DFT results

In2GaPSb2 (Imm2, no. 44), (010) facet, 20.0 Å film by SCAN → calculated bandgap energy 0.00 eV
TiAl2, thin film exposing the (010) face, about 12 Å thick, with Ir for the outermost Al by WC → calculated bandgap energy 0.00 eV
InGaPAs (Pm) by DFT-r2SCAN → calculated bandgap energy 0.81 eV
ordered Sn0.5Si0.5O2 (P-42_1m, no. 113) by DFT-r2SCAN → calculated bandgap energy 2.86 eV
beta-Sn3N4 (P63/m), (0001) surface, 3.5 Å film by DFT-PBE → calculated bandgap energy 1.14 eV [observed: bulk Sn3N4 (γ, spinel, Fd-3m): band gap 1.6 eV (direct, approximate)]
Pb2ZrTiO6 (R3m, no. 160) by r2SCAN0 → calculated bandgap energy 5.13 eV
Al4PSb2As (I-4, no. 82) by HSE06@PBE → calculated bandgap energy 1.75 eV
WSeTe (P6_3mc, no. 186), nanosheet, 2 layers by HSE06@PBE → calculated bandgap energy 1.11 eV
ferroelectric LiTaO3 (R3c, no. 161) by DFT-PBEsol → calculated bandgap energy 3.70 eV [observed: band gap 4.6 eV]
2H-SnS2, nanosheet, 1 layer by DFT-HSE06 → calculated bandgap energy 2.42 eV [observed: SnS2 (P-3m1): band gap 2.27 eV (monolayer)]
B2O3 (R-3c, no. 167) by r2SCAN+rVV10 → calculated bandgap energy 5.38 eV [observed: B2O3 (phase not stated): band gap 9.0 eV]
MnFeB2, thin film exposing the (100) face, about 7 Å thick (on the ordered crystal's own axes), with V for the outermost Fe by DFT-PBE → calculated bandgap energy 0.00 eV
HfZrZn2 (P4mm), (110) surface, 4.3 Å film by DFT-PBE → calculated bandgap energy 0.00 eV
GeSc2SeTe3 (Imm2, no. 44) by HSE03 → calculated bandgap energy 0.79 eV
In2AlAs3 (I-4m2), (100) surface, 4.2 Å film by HSE06@PBE → calculated bandgap energy 2.15 eV
LiCa4GaAs4 (Cm, no. 8) by HSE06@PBE → calculated bandgap energy 0.80 eV
LaSbO4 (Cmc2_1, no. 36) by DFT-HSE06 → calculated bandgap energy 3.97 eV
AlNbO4 (Cmmm, no. 65) by DFT-r2SCAN → calculated bandgap energy 1.85 eV
ZnSnSbP (Cc, no. 9) by PBE0 → calculated bandgap energy 1.58 eV
r-BN (R3m), sheet, 2 layers by DFT (LDA) → calculated bandgap energy 4.32 eV [observed: BN (R3m): optical gap 6.15 eV (film, 1 layer, 4 K, deep-UV reflectance contrast)]
BiSbTe3 (C2/m, no. 12) by r2SCAN+D3(BJ) → calculated bandgap energy 0.21 eV
ordered CoSi0.25Ge0.75 (Cm, no. 8), (010) facet, 7.3 Å film by DFT-PBEsol → calculated bandgap energy 0.00 eV
O3-NaRhO2, (11-20) facet, 9.4 Å film by DFT-PBE → calculated bandgap energy 0.00 eV [observed: bulk NaRhO2 (R-3m): band gap 1.8 eV (298 K, UV-vis diffuse reflectance)]
ordered Mg0.75Cd0.25 (P6_3/mmc, no. 194), (0001) facet, 12.7 Å film by revPBE+D3(BJ) → calculated bandgap energy 0.00 eV
CaCuP (P63/mmc), (11-20) surface, 8.0 Å film by DFT-r2SCAN → calculated bandgap energy 1.00 eV [observed: CaCuP (hexagonal, planar Cu-P sheets, P63/mmc): optical gap 2.5 eV (film, optical transmission and reflection)]
wurtzite AlAs (P6_3mc, no. 186) by HSE03 → calculated bandgap energy 2.25 eV [observed: AlAs (zinc blende, F-43m): band gap 2.2 eV (300 K)]
SiCO4 (C2221), (110) surface, 13.3 Å film by PBE0@PBE → calculated bandgap energy 5.95 eV
ordered Zr0.5Ti0.5C (R-3m, no. 166), (11-20) facet, 9.6 Å film by DFT-r2SCAN → calculated bandgap energy 0.00 eV
Al2O3 (R3m, no. 160), (11-20) facet, 7.5 Å film by HSE06@PBE → calculated bandgap energy 4.97 eV [observed: bulk Al2O3 (phase not stated): band gap 8.8 eV (approximate)]
Zr3Al (P6_3/mmc, no. 194), (0001) facet, 7.5 Å film by DFT-PBEsol → calculated bandgap energy 0.00 eV [observed: bulk Zr3Al (Pm-3m): band gap 0 eV (a metal, no gap)]
Ga3P2Sb (Imm2, no. 44), (010) facet, 6.1 Å film by r2SCAN+rVV10 → calculated bandgap energy 0.00 eV [observed: Ga3P2Sb (alloy, F-43m): band gap 1.65 eV (film)]
ScGaAlN3 (Imm2, no. 44), (010) facet, 4.4 Å film by DFT-HSE06 → calculated bandgap energy 2.92 eV